Within DFT-PBEsol, β′-TaRu (-1% (110) biaxial strain) is found to have an average volume per atom of 15 Å³/atom. Experimentally, unstrained TaRu (P4/mmm) has a volume of 15.37 Å³/atom (diffraction).
Within TPSS, ordered InP0.2As0.8 in Cm is found to have an average volume per atom of 29 Å³/atom.
ordered Mg0.5Zn0.5O in Pmn21 was studied in revPBE+D3, where its average volume per atom equals 12 Å³/atom.
SbB5N6 in P-6m2 was studied in PBE+D3(BJ), where its average volume per atom equals 11 Å³/atom.
ordered Sr1.5Ca1.5AuZn0.5Hg0.5 in Amm2 (-2.4% (001) biaxial strain) was studied in PET-OMAD-S (machine-learned potential), where its average volume per atom equals 29 Å³/atom.
ordered Mg0.75Zn0.25O in P4/mmm (ε_[001] = -1.5%, uniaxial) was studied in DFT-PBEsol, where its average volume per atom equals 9 Å³/atom.
NaVPO5 in C2/c (AFM, alternating (001) planes) was studied in DFT-r2SCAN, where its average volume per atom equals 11 Å³/atom. As measured, NaVPO5 (P21/c) has a volume of 11.10 Å³/atom (293 K, diffraction).
InAlO3 in R32 (+2% (10-10) biaxial strain) was studied in SevenNet-l3i5+D3(BJ) (machine-learned potential), where its average volume per atom equals 11 Å³/atom.
Within DFT-PBEsol, ZrTiN2O in Cm is found to have an average volume per atom of 11 Å³/atom.
Li2PbGa in P4/mmm was studied in DFT-PBE, where its average volume per atom equals 19 Å³/atom.
Within SevenNet-0 (machine-learned potential), Bi2O2Se in I4/mmm (+1.6% (110) biaxial strain) is found to have an average volume per atom of 19 Å³/atom. Experimentally, unstrained Bi2O2Se (I4/mmm) has a volume of 18.49 Å³/atom (diffraction).
Within DFT-PBE, K in R-3m is found to have an average volume per atom of 74 Å³/atom. Measurements on K (Im-3m) find a volume of 72.23 Å³/atom (78 K, diffraction).
InPbTe in R-3m (at p = 4.5 GPa) was studied in rev-vdW-DF2, where its average volume per atom equals 34 Å³/atom.
Within PET-MAD-S 1.6 (machine-learned potential), Ba2HfO4 in I4/mmm is found to have an average volume per atom of 17 Å³/atom.
Within PET-OMAD-S (machine-learned potential), chalcopyrite MgSiAs2 in I-42d is found to have an average volume per atom of 23 Å³/atom.
Mg2Bi in P6/mmm was studied in DFT-r2SCAN, where its average volume per atom equals 26 Å³/atom.
HgCuSTe in P-4m2 was studied in DFT-PBE, where its average volume per atom equals 26 Å³/atom.
La3FeAl2O9 in P4/mmm was studied in MACE-MPA-0 (machine-learned potential), where its average volume per atom equals 11 Å³/atom.
Within DFT-PBE, ordered Si0.5Ge0.5 in Pm (+1% (001) biaxial strain) is found to have an average volume per atom of 22 Å³/atom.
Within SevenNet-l3i5 (machine-learned potential), MoNbTi2O8 in C2/m is found to have an average volume per atom of 12 Å³/atom.
Within MACE-MPA-0 (machine-learned potential), Nb2AsP3 in Cm (-0.75% uniaxial strain along [001]) is found to have an average volume per atom of 16 Å³/atom.
Within DFT-PBEsol, cubic perovskite RbMnF3 (+1% (001) biaxial strain) is found to have an average volume per atom of 15 Å³/atom.
Hf3ZrCP3 in Amm2 was studied in PET-OMAD-S (machine-learned potential), where its average volume per atom equals 16 Å³/atom.
Within GFN1-xTB (tight binding), ordered Si2.5Sn0.5C2 in R3m (at p = 1.5 GPa) is found to have an average volume per atom of 13 Å³/atom.
hcp Fe in P63/mmc (+1.5% biaxial strain in the (0001) plane) was studied in MEAM (force field), where its average volume per atom equals 12 Å³/atom. In the lab, unstrained Fe (Im-3m) shows a volume of 11.78 Å³/atom (diffraction).
ZrTiCu2 in Cm was studied in DFT-PBEsol, where its average volume per atom equals 15 Å³/atom.
Within DFT-r2SCAN, B2 RhMg is found to have an average volume per atom of 15 Å³/atom. Measurements on it find a volume of 14.88 Å³/atom (diffraction).
Within PET-OMat-S (machine-learned potential), Ba2Si3Ge in Imm2 (+3% uniaxial strain along [010]) is found to have an average volume per atom of 27 Å³/atom.
AlIn5N6 in P31m was studied in SevenNet-l3i5 (machine-learned potential), where its average volume per atom equals 15 Å³/atom.
Cu3In2AlO6 in C2/m (+4.5% (010) biaxial strain) was studied in MACE-MPA-0 (machine-learned potential), where its average volume per atom equals 14 Å³/atom.
TiInN2 in C2/m (ε_[010] = -0.5%, uniaxial) was studied in MACE-MPA-0 (machine-learned potential), where its average volume per atom equals 11 Å³/atom.
cubic perovskite LaScO3 in Pm-3m was studied in SevenNet-0 (machine-learned potential), where its average volume per atom equals 14 Å³/atom. Experiment gives LaScO3 (Pnma) a volume of 13.31 Å³/atom (diffraction).